Ni3Cu3Sn2 (space group R-3m, No. 166), at 2.5 GPa / MACE-MPA-0 (machine-learned potential) / mean atomic volume: 13.4 Å³ per atom
GaAl4P3As2 (space group Imm2, No. 44), +2% biaxial strain in the (001) plane / GFN1-xTB (tight binding) / mean atomic volume: 22.1 Å³ per atom
Sr2BiTaO6 (space group Pmm2, No. 25), at 4 GPa / vdW-DF2 / mean atomic volume: 17.1 Å³ per atom
ordered Sn0.25Ge0.75 (space group R3m, No. 160) / DFT-LDA / mean atomic volume: 24.6 Å³ per atom
tetragonal rutile vanadium dioxide, +1.6% biaxial strain in the (100) plane / DFT (PBEsol) / mean atomic volume: 9.8 Å³ per atom; vs experiment: unstrained VO2 (P42/mnm): volume 9.77 Å³/atom (diffraction)
barium iron tantalate (Ba2FeTaO6) (space group Fm-3m, No. 225) / DFT (PBE) / mean atomic volume: 13.8 Å³ per atom
hcp platinum / GFN1-xTB (tight binding) (remark: doubtful: it relaxed to a cell whose proportions differ from the given one's by over 8%) / mean atomic volume: 17.7 Å³ per atom; vs experiment: Pt (Fm-3m): volume 15.09 Å³/atom (diffraction)
Au2PbSnTe4 (space group I-4, No. 82) / DFT (PBEsol) / mean atomic volume: 35.1 Å³ per atom